Calculated properties

Formula  Symmetry  Case  Theory  Remark  Result  experiment
Ga₃Al₂N₂P₃  I4̄m2  -  PET-MAD-S 1.6 (machine-learned potential)  -  C44 87.83 GPa; isotropic Poisson ratio (VRH) 0.244; Vickers hardness H_V from an empirical formula 10.37 GPa; polycrystalline longitudinal elastic wave velocity v_l 7.138 km s⁻¹; polycrystalline shear wave velocity 4.154 km s⁻¹; elastic Debye temperature θ_D 544.2 K  -
ordered Mg₀.₅Zn₀.₅La₂  P4/mmm  -  DFT-r2SCAN  -  ρλ figure of merit for c-axis transport 22.59 10⁻¹⁶ Ω m²  -
ordered In₀.₂₅Al₀.₇₅Sb  I4̄2m  +1% biaxial strain in the (100) plane  DFT-HSE06  -  calculated energy band gap 1.48 eV  -
TiAuAl₂  P4/mmm  -  PBEsol+DMFT  -  max. long-lived d moment (PM state) 0.166 Bohr magnetons; instantaneous d-shell moment (maximum over sites) 1.668 Bohr magnetons; quasi-particle mass in units of the bare band mass 1.157  -
HfTaW₄  Cmmm  -  DFT-r2SCAN  -  volume 16.9 Å³ per atom  -
hexagonal InGaO₃  -  -  DFT-PBEsol  -  modulus of rigidity (Hill average) 76.26 GPa; VRH-averaged elastic modulus E 201.3 GPa; C11 278.9 GPa; C12 152.6 GPa; C13 133.6 GPa  -
Ca2MgAl2Se6  P1  -  DFT-PBEsol  -  electron effective mass 0.31 m0  -
ScZrRuRh  P4mm  -  r2SCAN+rVV10  -  E_f -0.87 eV/atom  -
YTiMoIr₂  I4̄m2  -  MS-B86bl  -  calculated energy band gap 0.00 eV  -
Rh  P63/mmc  -2% biaxial strain in the (0001) plane  DFT-r2SCAN  -  strain component in the direction normal to (0001) 1.283 %  -
BaAuSn  P6₃/mmc  -  WC  doubtful: it relaxed to a cell whose proportions differ from the given one's by over 8%; without LO-TO splitting  highest Γ-point phonon frequency 158 cm⁻¹  -
L12 Ni₃Fe  Pm3̄m  +2.4% biaxial strain in the (001) plane, other dimensions held  DFT-PBEsol  -  lowest optical phonon frequency at Γ (imaginary shown as negative) 182.8 cm⁻¹  -
In₂Al₃GaAs₄P₂  Cm  at 4 GPa  DFT-PBEsol  -  calculated E_g^dir 0.772 eV  -
HfNbCr₄  F4̄3m  -  DFT-PBEsol  -  lowest optical phonon frequency at Γ (imaginary shown as negative) 173.5 cm⁻¹  -
LaRhSiN  P4/nmm  -  HISS  -  volume 16.1 Å³ per atom  -
Cu2InGaO4  P2/m  -  PET-OMAD-S (machine-learned potential)  without LO-TO splitting  highest Γ-point phonon frequency 674 cm⁻¹  -
BaCu₂GeSe₄  I222  -  OFR2  doubtful: the gap is so narrow that the bands may be crossed or inverted  calculated E_g^dir 0.103 eV  BaCu2GeSe4 (P3121): band gap = 1.88 eV (powder)
NbWSiP  Imm2  -  DFT-PBEsol  without LO-TO splitting  highest Γ-point phonon frequency 426 cm⁻¹  -
YBi3O4Se2  Amm2  -  DFT-r2SCAN  -  static relative permittivity 96.3  -
LiBeP  P6₃/mmc  -  DFT-PBEsol  -  elastic Debye temperature θ_D 676.0 K  -
TiAgAl₂  Fm3̄m  -  DFT-PBEsol  without LO-TO splitting  highest Γ-point phonon frequency 294 cm⁻¹  -
Fe3Ga  Immm  +2% uniaxial strain along [010]  DFT-r2SCAN  without LO-TO splitting  highest Γ-point phonon frequency 292 cm⁻¹  -
delafossite AgInO2  R-3m  -1.6% biaxial strain in the (11-20) plane  DFT-PBEsol  -  volume 14.4 Å³ per atom  unstrained AgInO2 (R-3m): volume = 14.63 Å³/atom (diffraction)
Mn2Fe4Al3Sn3  Imm2  -  DFT-r2SCAN  -  crystal density 6.300 g/cm^3; nearest-neighbor distance averaged over all atoms 2.567 Å; lattice constant a 5.105 Å; b-axis lattice constant 8.879 Å; c 8.959 Å; mean separation ⟨d⟩ between tin and its 6 closest neighbors 2.680 Å  -
CdSnAs₂  P4̄m2  +2.4% biaxial strain in the (001) plane  DFT-PBEsol  -  volume 28.5 Å³ per atom  -
CdNiC2O6  R-3  -2% biaxial strain in the (0001) plane  DFT-HSE06  -  net magnetic moment μ 0.20 μ_B/atom  -
NaZnBi  P6₃mc  -  PET-OMat-S (machine-learned potential)  -  bulk modulus B 32 GPa  -
Cu2In  I4/mmm  -  DFT-r2SCAN  -  in-plane ρ_0 × λ (⊥ c) 8.773 10⁻¹⁶ Ω m²; ρλ figure of merit for c-axis transport 13.39 10⁻¹⁶ Ω m²  -
Cu2GeS2Te  Imm2  +2% uniaxial strain along [010], other dimensions held  DFT-r2SCAN  -  E_strain 3.299 meV/atom; axial stress under uniaxial loading (tensile positive) 2.492 GPa  -
Ti4CN3  Cmmm  -  DFT-PBEsol  -  volume 9.4 Å³ per atom  -
MgPt2Ni  C2/m  -  SOGGA  -  net magnetic moment μ 0.15 μ_B/atom  -
Ta2NbTi3C3  P3m1  on the lattice of Ta2NbMo3C3  DFT-HSE06  -  mean density of states in a window of roughly ±0.2 eV centred on E_F 0.758 states/eV per atom  -